First-principles data

Crystal & Symmetry & Case & Theory & Remark & Computed VBM–CBM gap [eV] & experiment \\
\hline
Mo2VTiO6 & R3, No. 146 & +2% uniaxial strain along [0001] & GGA-PBEsol & - & 0.00 & - \\
HfTiMn3Ge4 & Fmm2 & - & PBEsol+DMFT & - & 0.00 & - \\
Mg5Eu & Cmmm, No. 65 & - & HSE12s & not the ground state & 0.00 & - \\
GaBN2 & P-6m2, No. 187 & - & HSE06+D3 & - & 2.77 & - \\
TaAlPb2O6 & P4/mmm, No. 123 & - & HSE06 & - & 2.50 & - \\
C8H7SbO2 & P2_1, No. 4 & - & LDA & - & 1.89 & - \\
SrMnP2 & I4/mmm & at 1.5 GPa & r²SCAN & - & 0.00 & - \\
Bi3Cd4Cs & P4/mmm, No. 123 & +2.4% uniaxial strain along [110] & r²SCAN-L & - & 0.00 & - \\
CrNi6Sn & P4/mmm & - & LDA & - & 0.00 & - \\
WIn6O12 & R-3, No. 148 & -0.75% biaxial strain in the (11-20) plane & HSE06 & - & 3.77 & - \\
1T-TaTe2 & P-3m1, No. 164 & - & HSE06 & - & 0.00 & TaTe2 (C2/m): band gap = 0 eV (metallic, no gap) \\
BaAsF & Cmcm, No. 63 & - & TPSS & - & 0.00 & - \\